First-principles data

TiP2O6F2 (P-3m1) was studied in DD-RSH-CAM, where its calculated band-gap energy equals 6.72 eV. Within TASK, orthorhombic ordered Sn0.5Ge0.25Si0.25 (Fmm2) is found to have a calculated band-gap energy of 0.00 eV. Within r2SCAN50, rhombohedral B2PSb (R3m) is found to have a calculated band-gap energy of 2.96 eV. orthorhombic ordered Cs0.25K0.25Na0.5C (Pmm2) was studied in DD-RSH-CAM, where its calculated band-gap energy equals 6.90 eV. As measured, Ti2CGe (P63/mmc) has a band gap of 0 eV (a metal, no gap). Ti2CGe MAX phase (P63/mmc) was studied in HSE06, where its calculated band-gap energy equals 0.00 eV. Within CAM-B3LYP+SOC, Mg2HgO3 (C2/m) is found to have a calculated band-gap energy of 5.65 eV. tetragonal AuGeP2 (I-42d) (on the lattice of CuGeP2) was studied in HSE06, where its calculated band-gap energy equals 0.00 eV. cubic BaSrCdMoO6 (F-43m) was studied in r2SCAN, where its calculated band-gap energy equals 2.60 eV. Within LDA, orthorhombic MnNiIrSn (Pmmm) is found to have a calculated band-gap energy of 0.00 eV. orthorhombic Ta2V3 (Fmmm) (at 4 GPa) was studied in HSE06, where its calculated band-gap energy equals 0.00 eV. Within HSE06, Sc3GaN (Pm-3m) is found to have a calculated band-gap energy of 0.00 eV. Within LDA+SOC, Co4Ni5 (I4/mmm) is found to have a calculated band-gap energy of 0.00 eV. Within HSE06, tetragonal Mg2CuSi2 (P4/mbm) is found to have a calculated band-gap energy of 0.00 eV. rhombohedral SrSb2HfO6 (R3) was studied in BLYP, where its calculated band-gap energy equals 3.44 eV. As measured, unstrained TiIrSb (F-43m) has an optical gap of 2.4 eV (diffuse reflectance). half-Heusler TiIrSb (F-43m) (+2.4% uniaxial strain along [110]) was studied in DD-RSH-CAM, where its calculated band-gap energy equals 1.47 eV. Within DD-RSH-CAM, tetragonal InAl2P3 (I-4m2) (at 2 GPa) is found to have a calculated band-gap energy of 2.25 eV. Experiment gives unstrained BeSe (F-43m) a band gap of 4.2 eV. Within PBEsol, BeSe (P42/mnm) (-1% uniaxial strain along [001]) is found to have a calculated band-gap energy of 2.73 eV. hexagonal NbCuSe2 (P63mc) was studied in PBEsol+DMFT, where its calculated band-gap energy equals 0.00 eV. rhombohedral CaHOF (R3m) was studied in DD-r2SCANH, where its calculated band-gap energy equals 9.61 eV. Within r2SCAN, rhombohedral BaB2HfO6 (R-3) (-1% uniaxial strain along [11-20]) is found to have a calculated band-gap energy of 5.50 eV. Within revTPSS, PdNi2Ga (P4/mmm) is found to have a calculated band-gap energy of 0.00 eV. Within r2SCAN, tetragonal Ta8Ir (I4/mmm) is found to have a calculated band-gap energy of 0.00 eV. monoclinic ordered K0.25Na0.75CN (Pm) was studied in MGGAC, where its calculated band-gap energy equals 6.84 eV. monoclinic BaCuBSe3 (C2/m) was studied in HSE06, where its calculated band-gap energy equals 1.79 eV. Within OFR2, tetragonal ZnAlBS4 (I-4) is found to have a calculated band-gap energy of 3.18 eV. Within N12-SX, monoclinic ZnHgWO4 (Cc) is found to have a calculated band-gap energy of 2.88 eV. tetragonal TiSiSb (P4/nmm) was studied in LDA, where its calculated band-gap energy equals 0.00 eV. SrCaAuBi (F-43m) was studied in HSE06, where its calculated band-gap energy equals 0.40 eV. monoclinic PdTe5 (P2/m) was studied in HSE06, where its calculated band-gap energy equals 0.00 eV. Within HSE06+D3(BJ), Al2Te5 (Cmc21) is found to have a calculated band-gap energy of 1.40 eV. monoclinic ordered Cs0.5Rb0.5HS (Pm) was studied in HISS, where its calculated band-gap energy equals 4.70 eV. TaNbRu3 (Cmcm) was studied in PBEsol, where its calculated band-gap energy equals 0.00 eV.